- monoclinic CrAg2O2F in C2/m, #12: PBE+U net spin moment 0.50 μB/atom
- tetragonal ordered Sn0.5Si0.5O2 in I41md, #109, +2.4% biaxial strain in the (001) plane, other dimensions held: HSE06@PBE calculated min. direct gap 3.979 eV
- cubic Ga12Mn4Sr in Im-3m, #229: DFT-PBE V/N 23.4 A^3/atom
- TaNb4N5 in C2/m, at 15 GPa: DFT-r2SCAN calculated electronic band gap 0.00 eV
- orthorhombic ZnPbAsI in Pmm2, #25: PBE+D3(BJ) formation energy -0.16 eV atom⁻¹
- W2SSe3 in P-6m2, -1% uniaxial strain along [11-20]: PBE+D3(BJ) lattice constant c 25.30 Å, mass per unit volume 9.225 g cm⁻³, average nearest-neighbor distance 2.490 Å, shortest bond length from S to its first coordination sphere 2.415 Å, distance from S to its farthest first-shell neighbor 2.422 Å, mean lateral strain ε_lat 0.157 %
- trigonal SnZrSSe3 in P3m1, #156, -1.2% biaxial strain in the (0001) plane: DFT-PBEsol directionally averaged hole effective mass (harmonic mean) 0.328 m_e
- CoPd in P4/mmm, +2% biaxial strain in the (001) plane, other dimensions held: MACE-MPA-0 (machine-learned potential) strain energy per atom 11.80 meV/atom, average in-plane stress (σxx + σyy)/2 (tensile > 0) 6.708 GPa
- monoclinic ordered Cd0.75Zn0.25S in Cm, #8, -2.4% uniaxial strain along [100]: optB88-vdW V/N 24.4 A^3/atom
- monoclinic GeSi2P4 in P21/m, #11: DFT-PBEsol V/N 21.8 A^3/atom
- LuAuSn in F-43m: MACE-MPA-0 (machine-learned potential) polycrystalline longitudinal elastic wave velocity vl 3.664 km/s, polycrystalline transverse sound velocity 1.919 km/s, ΘD (elastic) 220.4 K
- monoclinic PtHfSe2Te2 in Pm, #6, -3% biaxial strain in the (100) plane: PBE+D3(BJ) electronic density of states near the Fermi level (within about 0.2 eV) 0.300 states/eV per atom, strain energy per atom 13.97 meV/atom, average in-plane stress (σxx + σyy)/2 (tensile > 0) -2.993 GPa
- rhombohedral ordered InP0.2As0.8 in R3m, #160: PET-MAD-S 1.6 (machine-learned potential) lowest q = 0 optical phonon frequency ν_opt (minus sign if imaginary) 30.97 1/cm
- BiTaN2Cl2 in Cmmm: RPBE formation energy -0.28 eV atom⁻¹
- Ge5SiN8 in Pm, -2% biaxial strain in the (100) plane: DFT-PBEsol calculated electronic band gap 2.59 eV
- tetragonal SnNiSrH in P4/nmm, #129, +2.4% biaxial strain in the (100) plane: DFT (LDA) electronic density of states near the Fermi level (within about 0.2 eV) 0.352 states/eV per atom, strain energy per atom 6.258 meV/atom, average in-plane stress (σxx + σyy)/2 (tensile > 0) 2.284 GPa
- TaMo3As4 in Cmc21: SCAN electronic density of states near the Fermi level (within about 0.4 eV) 0.537 states/eV per atom
- GeSi3O8 in C2/m, at 6 GPa: DFT-PBEsol V/N 8.1 A^3/atom
- orthorhombic SnTi2Ba3O9 in Cmmm, #65, +2% biaxial strain in the (001) plane, other dimensions held: MACE-MPA-0 (machine-learned potential) strain energy per atom 11.35 meV/atom, average in-plane stress (σxx + σyy)/2 (tensile > 0) 6.327 GPa
- trigonal ordered Si0.25Ge0.75 in P3m1, #156, -1.5% biaxial strain in the (0001) plane: GFN1-xTB (tight binding) V/N 23.2 A^3/atom
- TaNbN2 in P4/mmm: DFT-PBEsol electronic density of states near the Fermi level (within about 0.2 eV) 0.395 states/eV per atom, mean Fermi speed 8.756 10⁵ m/s
- rhombohedral VPbN2 in R-3m, #166, at 8 GPa: DFT-PBEsol (remark: doubtful) electronic density of states near the Fermi level (within about 0.2 eV) 0.378 states/eV per atom
- MgZnO2 in Pmma, +2% biaxial strain in the (100) plane: PBE+D3(BJ) strain energy per atom 6.098 meV/atom, average in-plane stress (σxx + σyy)/2 (tensile > 0) 4.261 GPa
- tetragonal Ni3Pt2Fe3 in P4mm, #99, -4.5% uniaxial strain along [110], other dimensions held: EAM (force field) strain energy per atom 24.15 meV/atom, uniaxial stress (tension positive) -16.06 GPa
- monoclinic HgCd5S6 in Cm, #8: PBE+D3 directionally averaged hole effective mass (harmonic mean) 0.240 m_e
- TiTaCo6 in P4/mmm, +1.5% uniaxial strain along [100]: SevenNet-0 (machine-learned potential) V/N 11.9 A^3/atom
- ZrS2, ultrathin sheet, +3% biaxial strain in its plane: GFN1-xTB (tight binding) calculated min. direct gap 0.872 eV
- Pt8GeSi3 in P2/m: DFT-PBE electronic density of states near the Fermi level (within about 0.4 eV) 0.273 states/eV per atom
- rhombohedral Ga2MgSb2 in R-3m, #166: MACE-MPA-0 (machine-learned potential) V/N 27.1 A^3/atom
- HfSn3Te8 in P-3m1: PBE+D3(BJ) V/N 30.1 A^3/atom
- cubic CrLaO3: DFT-r2SCAN (remark: not the ground state) V/N 11.7 A^3/atom [experimental value: volume = 11.86 Å³/atom (diffraction)]
- cubic NiFe in Pm-3m, #221: PET-OMat-S (machine-learned potential) V/N 11.4 A^3/atom [experimental value: NiFe (P4/mmm): volume = 11.49 Å³/atom (diffraction)]